When LiLu$_2$FeO$_6$ (#148) (collinear up-up-down state) is calculated with r²SCAN, the total magnetic moment per atom is 0.10 μB per atom. When Gd$_4$BiSbS$_4$ (#123) is calculated with HISS, the total magnetic moment per atom is 2.77 μB per atom. When CoAgCu$_3$ (#160) is calculated with r²SCAN, the total magnetic moment per atom is 0.36 μB per atom. When MgMnTeO$_6$ (#149) (at a pressure of 8 GPa) is calculated with DD-r2SCANH (remark: not the ground state), the total magnetic moment per atom is 0.33 μB per atom. When In$_4$MnPd$_5$ (#123) is calculated with MS-B86bl (remark: not the ground state), the total magnetic moment per atom is 0.44 μB per atom. When SbNiF$_6$ (#148) (at a pressure of 4.5 GPa) is calculated with HSE, the total magnetic moment per atom is 0.13 μB per atom. When C8H28F6N2O4V2 (P-1) (at 1 GPa) is calculated with rVV10, the total magnetic moment per atom is 0.04 μB per atom. When MgV$_2$O$_5$ (#63) (at a pressure of 6 GPa) is calculated with r²SCAN, the total magnetic moment per atom is 0.25 μB per atom. We ran HSE on RaMnTeO$_6$ (#149) (at a pressure of 4 GPa) and found that its total magnetic moment per atom is 0.33 μB per atom. We ran v2-sregTM on H6VO3F3 (R3m) (at 1.5 GPa) and found that its total magnetic moment per atom is 0.15 μB per atom. We ran r²SCAN on CrPt$_4$CoP (#123) and found that its total magnetic moment per atom is 0.76 μB per atom. We ran rSCAN on VPtS$_2$Te$_2$ (#10) and found that its total magnetic moment per atom is 0.28 μB per atom. When a freestanding sheet of PtVSe₂Te₂ is calculated with optB86b-vdW, the total magnetic moment per atom is 0.14 μB per atom. We ran BEEF-vdW on PbRhF$_6$ (#148) and found that its total magnetic moment per atom is 0.12 μB per atom. When KSmO$_2$ (#166) (uniaxially strained by +2.25% along [11$\bar{2}$0]) is calculated with GGA-PBEsol, the total magnetic moment per atom is 1.25 μB per atom. We ran DFT-LDA on Mn$_2$AlZn (#123) and found that its total magnetic moment per atom is 1.07 μB per atom. When MnOsSi$_2$ (#4) is calculated with r²SCAN, the total magnetic moment per atom is 0.60 μB per atom. We ran r2SCAN+rVV10 on CoLa₂PbSrTe₂O₁₂ (R3) and found that its total magnetic moment per atom is 0.16 μB per atom. We ran PBEsol+D3(BJ) on CuCdZn$_2$O$_4$ (#156) and found that its total magnetic moment per atom is 0.00 μB per atom. When TaTiMn4B2 (Amm2) is calculated with r²SCAN (remark: doubtful), the total magnetic moment per atom is 1.09 μB per atom. When MnPdPtNi (#47) is calculated with TPSS, the total magnetic moment per atom is 1.23 μB per atom. When NiFe$_3$O$_6$ (#65) (uniaxially strained by -4.5% along [001]) is calculated with MS0, the total magnetic moment per atom is 0.54 μB per atom. We ran DFT-LDA on Ti$_3$WRu$_3$Co (#99) and found that its total magnetic moment per atom is 0.05 μB per atom. We ran GGA-PBEsol on VO$_2$ (vanadium dioxide) (#63) (ε$_{biax}$ = +1.5% in the (001) plane) and found that its total magnetic moment per atom is 0.33 μB per atom. We ran PBEsol+SOC on FeSeO$_4$ (iron(II) selenate) (#63) (remark: not the ground state) and found that its total magnetic moment per atom is 0.61 μB per atom. When L12 CoPt$_3$ is calculated with BEEF-vdW, the total magnetic moment per atom is 0.77 μB per atom. As measured, it has a saturation moment per atom of 0.61 μB. When ReTe$_2$ (rhenium ditelluride) (#187) (lattice fixed to that of WTe$_2$) is calculated with DFT-LDA (remark: doubtful), the total magnetic moment per atom is 0.09 μB per atom. We ran mBEEF on Mo$_4$CrMn$_3$ (#123) (ε$_{biax}$ = +2% in the (001) plane) (remark: doubtful) and found that its total magnetic moment per atom is 0.60 μB per atom. When MgVS$_2$ (#12) is calculated with PBEsol+SOC, the total magnetic moment per atom is 0.00 μB per atom. We ran ωB97X on CsRb$_2$MnO$_4$ (#121) (at a pressure of 1 GPa) and found that its total magnetic moment per atom is 0.25 μB per atom. When CrAu$_2$Ni (#119) (uniaxially strained by -1.2% along [110]) is calculated with GGA-PBEsol, the total magnetic moment per atom is 0.00 μB per atom. When Gd2CN2O2 (P-3m1) (on the lattice of Ho2CN2O2) is calculated with SCAN0, the total magnetic moment per atom is 2.00 μB per atom.